When the (11-20) facet of C<sub>2</sub>PdRb<sub>2</sub> in P-3m1, no. 164 (5.5 Å thick layer) is calculated with PBE, the ionization energy is 1.55 eV.

When the (010) facet of ordered In<sub>0.2</sub>Ga<sub>0.8</sub>P in Cm, no. 8 (7.8 Å thick layer) is calculated with PBEsol, the ionization energy is 5.33 eV.

In the lab, the (110) surface of GaP (F-43m) shows an ionisation energy of 6.01 eV ((110) face). When the (110) facet of zincblende GaP in F-43m, no. 216 (9.6 Å thick layer) is calculated with PBEsol, the ionization energy is 5.32 eV.

We ran PBE+D3(BJ) on a sheet of Ga<sub>3</sub>S<sub>2</sub>Se and found that its ionization energy is 5.94 eV.

When the (11-20) facet of ClKO<sub>3</sub> phase II (14.3 Å thick layer) is calculated with HSE06@PBE, the ionization energy is 7.44 eV.

When a sheet of AgNO<sub>2</sub> in Imm2, no. 44 (number of layers: 2) is calculated with r²SCAN+D3(BJ), the ionization energy is 6.58 eV.

When the (110) facet of FHfN in F-43m, no. 216 (16.3 Å thick layer) is calculated with AM05, the ionization energy is 4.81 eV.

When a sheet of GaIn<sub>2</sub>Se<sub>3</sub> in Cm, no. 8 (number of layers: 2) is calculated with HSE06@PBE (remark: doubtful), the ionization energy is 5.84 eV.

When the (11-20) facet of N<sub>2</sub>SiZn in R3m, no. 160 (4.6 Å thick layer) is calculated with HSE06@PBE, the ionization energy is 6.56 eV.

We ran WC on the (100) facet of AlIn<sub>2</sub>Sb<sub>3</sub> in I-4m2, no. 119 (4.5 Å thick layer) and found that its ionization energy is 4.74 eV.

We ran PBE on the (001) facet of HfOS in P2<sub>1</sub>3, no. 198 (8.4 Å thick layer) and found that its ionization energy is 5.08 eV.

When the (001) facet of GaLuO<sub>3</sub> in C2/m, no. 12 (17.9 Å thick layer) is calculated with rev-vdW-DF2, the ionization energy is 6.58 eV.

When a sheet of Mg2SnBr6 in C2/m (1 layer) is calculated with PBE+D3(BJ), the ionization energy is 6.31 eV.

When the (110) surface of zinc-blende CuCl in F-43m (9.6 Å film) is calculated with PBE+D3(BJ) (remark: doubtful: the cells may differ in a second way, such as a distortion that only some of them made, so their differences needn't come from the stated change), the ionization energy is 5.22 eV.

In experiments on AlN (P63mc), the ionisation energy is 9.5 eV (air-exposed epitaxial film, unchanged after sputter and anneal, synchrotron ARUPS). We ran HSE06 on the (110) facet of zincblende AlN (9.3 Å thick layer) and found that its ionization energy is 6.49 eV.

We ran PBE on the (100) surface of HgTeWO6 in P-421m (8.0 Å film) and found that its ionization energy is 7.43 eV.

We ran PW91 on the (11-20) facet of Al<sub>2</sub>NP in P3m1, no. 156 (12.2 Å thick layer) and found that its ionization energy is 4.81 eV.

We ran HSE06@PBE on the (010) surface of NaLiS2 in C2/m (6.9 Å film) and found that its ionization energy is 5.22 eV.

We ran PBEsol on the (010) facet of Hg<sub>2</sub>Te<sub>3</sub>Zn in Imm2, no. 44 (13.8 Å thick layer) and found that its ionization energy is 4.96 eV.

When the (010) facet of C<sub>2</sub>CaMgN<sub>4</sub> in C2/m, no. 12 (3.4 Å thick layer) is calculated with PBEsol, the ionization energy is 5.73 eV.

When the (0001) facet of phenacite-type Ge<sub>3</sub>N<sub>4</sub> (7.7 Å thick layer) is calculated with PBEsol, the ionization energy is 5.98 eV.

When the (100) facet of bismite (Bi<sub>2</sub>O<sub>3</sub>) (10.8 Å thick layer) is calculated with LDA, the ionization energy is 4.51 eV.

We ran HSE03 on the (100) facet of Al<sub>2</sub>AsGaSb<sub>2</sub> in Imm2, no. 44 (4.2 Å thick layer) and found that its ionization energy is 5.53 eV.

Measurements on the (110) surface of AlSb (F-43m) find an ionisation energy of 5.22 eV (single crystal, (110) face, 2e+17 carriers per cm³, 300 K, p-type, photoemission threshold). When the (110) facet of zincblende AlSb (15.2 Å thick layer) is calculated with LAK, the ionization energy is 5.00 eV.

We ran WC on a sheet of Cd2AsPSe6 (remark: doubtful) and found that its ionization energy is 5.80 eV.

When the (10-10) facet of ordered Ge<sub>0.75</sub>Si<sub>0.25</sub> in P6<sub>3</sub>mc, no. 186 (13.7 Å layer with hydrogen surface passivation) is calculated with HSE06@PBE, the ionization energy is 4.67 eV.

We ran PBE on a sheet of AlIn<sub>5</sub>S<sub>2</sub>Se<sub>3</sub>Te (remark: doubtful) and found that its ionization energy is 5.72 eV.

When the (100) facet of t-HfO<sub>2</sub> (3.5 Å thick layer) is calculated with MS2, the ionization energy is 6.09 eV.

When a sheet of BiSb<sub>3</sub>Se<sub>2</sub>Te<sub>4</sub> is calculated with PBEsol, the ionization energy is 5.04 eV.

When the (11-20) surface of Pb3SSeTe in P3m1 (4.4 Å film) is calculated with PBE, the ionization energy is 4.83 eV.

We ran PBEsol on the (010) facet of Pb<sub>3</sub>Se<sub>2</sub>Te in C2/c, no. 15 (13.2 Å thick layer) and found that its ionization energy is 4.67 eV.

As measured, Br3CsPb (Pnma) has an ionisation energy of 5.8 eV (film). When the (010) facet of orthorhombic Br<sub>3</sub>CsPb in Pnma, no. 62 (4.5 Å thick layer) is calculated with revTPSS, the ionization energy is 6.38 eV.